The (101) surface of CuO [P42/mmc] (7.7 Å film) was studied in DFT-PBE, where its surface energy per unit area equals 0.60 J m⁻².

GaN (at a (0001) biaxial strain of +1%) was studied in DFT-PBEsol, where its lattice parameter a equals 3.213 angstrom and its lattice parameter c equals 5.159 angstrom. In experiments on unstrained GaN (wurtzite, P63mc), a = 3.189, c = 5.185 Å (298 K).

Within PBE+D2, the (110) surface plane of rock-salt CrN [#225] (4.3 Å thin film) (remark: not the ground state) is found to have a density of states within about 0.2 eV of the Fermi energy of 0.706 states/eV per atom, a degree of spin polarisation around E$_F$ of 55.18 % and a highest spin moment of any atom of 1.963 μB.

Si$_2$CSn [#31] was studied in PBE+D3(BJ), where its hole effective mass (harmonic mean over directions) equals 0.244 m_0.

The (001) surface plane of HfZr$_2$CN$_2$ [#71] (14.7 Å thin film) was studied in r²SCAN+rVV10 (remark: doubtful: it includes the strain energy of another functional's geometry), where its surface energy per unit area equals 2.75 J m⁻².

The (001) surface plane of Al$_4$GeO$_8$ [#12] (7.6 Å thin film) was studied in DFT-PBEsol, where its average nearest-neighbor distance equals 1.786 angstrom, its slab thickness between the outermost nuclei equals 6.753 angstrom and its minimum interatomic distance equals 1.722 angstrom.

Within rev-vdW-DF2, a sheet of 2H-WTe$_2$ (3-layer) is found to have a cleaving energy of 0.38 J m⁻².

Within DFT (LDA), the (11-20) surface of Ca2NI [R-3m] (7.5 Å film) is found to have a surface energy per unit area of 0.74 J m⁻².

The (001) surface plane of Ta$_2$TiGe$_2$Si$_4$ [#21] (13.4 Å thin film) was studied in DFT-PBE, where its density of states within about 0.2 eV of the Fermi energy equals 0.588 states/eV per atom.

Within DFT-PBE, Al$_6$P$_2$As$_3$Sb [#8] is found to have a bulk elastic modulus of 68 GPa.

chalcopyrite LiGaSe$_2$ was studied in DFT (r2SCAN), where its calculated E$_{gap}$ equals 2.70 eV. In experiments on LiGaSe2 (I-42d), the band gap is 3.4 eV (powder, optical band gap).

Within r²SCAN+rVV10, In$_2$SeS [#160] is found to have a calculated largest spacing between adjacent energy levels near the Fermi level of 0.900 eV and a calculated electronic gap between occupied and empty levels of 0.900 eV.

A sheet of SiS$_2$ [#137] (1L) was studied in rSCAN, where its valence band maximum below the vacuum level equals 5.91 eV.

Within r²SCAN+D3(BJ)-ATM, the (001) surface plane of In$_6$Al [#12] (9.4 Å thin film) is found to have a workfunction of 4.05 eV.

Ag [Fm-3m] was studied in DFT (r2SCAN), where its density of states within about 0.2 eV of the Fermi energy equals 0.263 states/eV per atom and its avg. Fermi velocity v$_F$ equals 14.52 10⁵ m/s.

A neutral O vacancy (site 2 of 2) in NiSnO2Cl2 [Pmm2] (24-atom cell, from the pure elements) was studied in vdW-DF-cx, where its defect formation enthalpy ΔH$_f$ equals 3.50 eV.

Ga$_6$AlIn$_5$As$_3$Sb$_9$ [#8] was studied in DFT (r2SCAN), where its crystal density equals 5.430 g/cm3, its average nearest-neighbor distance equals 2.618 angstrom, its lattice parameter a equals 7.593 angstrom, its b equals 13.15 angstrom, its lattice parameter c equals 14.55 angstrom and its β (conventional cell) equals 100.0 degrees.

Within DFT-PBE, Pd substituting for Pt (4-fold site) in LaPt2Si2 [P4/nmm] (12.5% Pd) is found to have a density of states within about 0.4 eV of the Fermi energy of 0.488 states/eV per atom.

The neutral S self-interstitial in trigonal SSeTeZn3 [P3m1] (36-atom host supercell, chemical potentials taken from the elemental phases) was studied in PET-OMat-S (machine-learned potential), where its defect formation enthalpy ΔH$_f$ equals 1.30 eV.

Neutral $\mathrm{V_{Al}}$ in InAlS$_3$ [#194] (30-atom supercell, referenced to the pure elements) was studied in PET-OMat-S (machine-learned potential), where its defect formation enthalpy ΔH$_f$ equals 4.59 eV.

Within DFT (r2SCAN), neutral $\mathrm{V_{Al}}$ in low kalsilite (KAlSiO$_4$) (supercell size: 42 atoms) is found to have a total spin moment per cell of 3 μB and a highest spin moment of any atom of 0.543 μB.

$\mathrm{Mo_{Ti}}$ in HfTi$_2$N$_3$ [#164] (x_Mo = 25%) was studied in DFT (LDA), where its density of states within about 0.4 eV of the Fermi energy equals 0.447 states/eV per atom.

Within TPSS, SrPd$_2$As$_2$ [#139] is found to have a density of states within about 0.4 eV of the Fermi energy of 0.448 states/eV per atom.

Within r²SCAN+D3(BJ)-ATM, cubic BaZrO$_3$ is found to have a volume of 14.8 Å³ per atom. As measured, it has a volume of 14.73 Å³/atom (diffraction).

YLu3O6 [R3] was studied in DFT-PBEsol, where its volume equals 14.4 Å³ per atom.

A sheet of alpha-ZrNBr (2-layer) was studied in DFT (LDA), where its cleaving energy equals 0.15 J m⁻².

Within LDA+U, the (001) surface of TiO2-II [Pbcn] (7.3 Å film) is found to have a valence band maximum below the vacuum level of 6.68 eV. In experiments on TiO2 (P42/mnm), the ionisation energy is 7.57 eV (single crystal, (001) face, UPS work function plus XPS valence-band edge).

orthorhombic MgGeN$_2$ was studied in HSE06@PBE, where its calculated largest spacing between adjacent energy levels near the Fermi level equals 4.287 eV and its calculated electronic gap between occupied and empty levels equals 4.287 eV. Experiment gives MgGeN2 (Pna21) a band gap of 4.28 eV (film, optical transmittance).

Within MACE-MPA-0 (machine-learned potential), a neutral N vacancy (site 2 of 8) in GaAl7N8 [Cm] (32-atom cell, from the pure elements) is found to have a defect formation enthalpy ΔH$_f$ of 3.97 eV.

Within DFT (r2SCAN), the (100) surface plane of Ga$_5$P$_2$As$_3$ [#44] (5.9 Å thin film) is found to have a valence band maximum below the vacuum level of 5.41 eV.

$\mathrm{B_{Si}}$ (site 2 of 2) in HfZrSi$_2$O$_8$ [#119] (x_B = 25%) was studied in DFT-PBE, where its total spin moment per cell equals 1 μB and its highest spin moment of any atom equals 0.187 μB.

Within DFT-PBE, MnCo2Pd [P4mm] is found to have a volume of 12.9 Å³ per atom.